YbCdGe (space group P31m) by r2SCAN (remark: doubtful: two programs disagree under PBEsol) -> density of states within about 0.4 eV of the Fermi level 3.103 states/eV per atom
InMg2SrGe (space group I4mm, No. 107), neutral Sr vacancy (VSr), 25-atom simulation cell, with respect to the elemental phases by HSE06 (remark: doubtful: it includes the strain energy of another functional's geometry) -> defect formation energy 2.76 eV
AlN (space group Fm-3m, No. 225), Er at the Al position (ErAl), 12.5% Er doping by MS0 -> net spin moment of the cell 3 μB, largest spin moment on one atom 2.870 μB
CrPS4 (space group C2/m, No. 12) by optB88-vdW -> net moment 0.50 μB/atom
Pt14MnNb (space group P4/mmm, No. 123), Al at the Pt position (AlPt) (site 1 of 5), 1 out of 28 by optPBE-vdW (remark: doubtful: it includes the strain energy of another functional's geometry) -> substitution energy -2.65 eV
Sn2SiN4 (space group Imma, No. 74) by PBEsol (remark: doubtful) -> static permittivity 16.8
ScNiAlN (space group P4/nmm), (100) surface, 8.3 Å film by r²SCAN+rVV10 -> density of states within about 0.2 eV of the Fermi level 0.504 states/eV per atom
La2Pt3AgSi4 (space group P-4m2) by MS1 -> density of states within about 0.4 eV of the Fermi level 0.411 states/eV per atom
PtNi (space group I4_1/amd, No. 141) by PBEsol -> net moment 0.51 μB/atom; vs experiment: Ni0.5Pt0.5 (alloy, Fm-3m): saturation moment per atom 0.22 μB (average moment per atom)
ordered Ga0.5Al0.5As0.5Sb0.5 (space group Pmm2, No. 25), (100) surface plane, 18.8 Å thick by TASK -> ionization energy 4.90 eV
VAuAg2S4 (space group I-42m, No. 121), (100) surface plane, 5.5 Å thick by HSEsol+SOC -> calculated smallest direct gap 1.960 eV
cubic antiperovskite SnBa3O, P at the O position (PO), 1 out of 8 by PBEsol (remark: doubtful) -> substitution energy 4.86 eV
AuPt9Rh2 (space group P4/mmm, No. 123) by r2SCAN -> density of states within about 0.4 eV of the Fermi level 1.460 states/eV per atom
Sn2Ag8Mg (space group P-1, No. 2), neutral Ag vacancy (VAg) (site 1 of 4), simulation box of 33 atoms by r2SCAN -> mean outward shift of the defect site's first shell of neighbours -0.038 Å, largest shift of a host atom 0.136 Å
PtS2 (space group Pnnm, No. 58) by PBEsol -> calculated band gap 0.00 eV; vs experiment: PtS2 (P-3m1): band gap 0.95 eV (layer-type structure)
AgDySi (space group P-62m, No. 189) by PBEsol -> calculated band gap 0.00 eV
GaNi2Hf2, slab cut parallel to the (101) plane, with a thickness of about 12 Å, orientation given in the ordered crystal's own axes by PBEsol -> work function 3.67 eV
Ir5MoV4 (space group P4/mmm, No. 123) by r2SCAN -> volume 13.9 Å³/atom
ordered SrZn2Sn0.25Ge0.25Si1.5 (space group I-42m, No. 121) by PET-OMAD-S (machine-learned potential) -> energy of formation -0.34 eV/atom
Ag3AuBa8 (space group R-3m, No. 166), neutral Ag vacancy (VAg), simulation box of 24 atoms by r2SCAN -> density of states within about 0.4 eV of the Fermi level 1.101 states/eV per atom
CuAl2O4 (space group Fd-3m) by r2SCAN -> density of states within about 0.4 eV of the Fermi level 0.426 states/eV per atom, spin polarisation near the Fermi level -97.09 %, largest spin moment on one atom 0.672 μB
PtNiF2 (space group R-3m) by r²SCAN+rVV10 -> net moment 0.62 μB/atom
Ag4Ti (space group I4/m, No. 87), (100) surface plane, 9.6 Å thick by r2SCAN -> work function 4.38 eV
CoCa2C2N2 (space group C2/c, No. 15) by AM05 -> density of states within about 0.4 eV of the Fermi level 0.297 states/eV per atom